Simulation summary

crystal & symmetry & system & method & computed bandgap energy [eV] & lab value \\
\hline
ZrHf₂Se₄Te₂ & No. 12 & ultrathin sheet, 2-layer & optB88-vdW & 0.00 & - \\
PtSnSe₄ & No. 12 & ultrathin sheet, 1L nanosheet & DFT (LDA) & 0.72 & - \\
ZrHfSi₂ & No. 11 & - & RPBE & 0.00 & - \\
SrMg2CO & P3m1 & - & hybrid DFT (HSE06) & 0.23 & - \\
SiSeS & No. 24 & - & HSE06@PBE & 3.37 & - \\
TaVO₄ & No. 109 & - & DFT-PBE & 0.00 & - \\
Y3Sc2InN6 & Cm & - & DFT-PBE & 0.65 & - \\
GaAlSb₂ & No. 115 & - & PBEsol+D3(BJ) & 0.51 & - \\
chalcopyrite ZnGeP₂ & No. 122 & (110) face, thickness t = 5.8 Å & DFT-PBE & 0.20 & bulk ZnGeP2 (I-42d): band gap 2.0 eV (single crystal, absorption edge and electroreflectance) \\
AlBN₂ & No. 156 & (112̄0) face, thickness t = 5.7 Å & DFT (LDA) & 2.45 & - \\
Mo₂Ta₂HfC₅ & No. 12 & (110) face, thickness t = 5.9 Å & DFT-PBE & 0.00 & - \\
Ge₂STe & No. 8 & - & DFT (r2SCAN) & 0.84 & - \\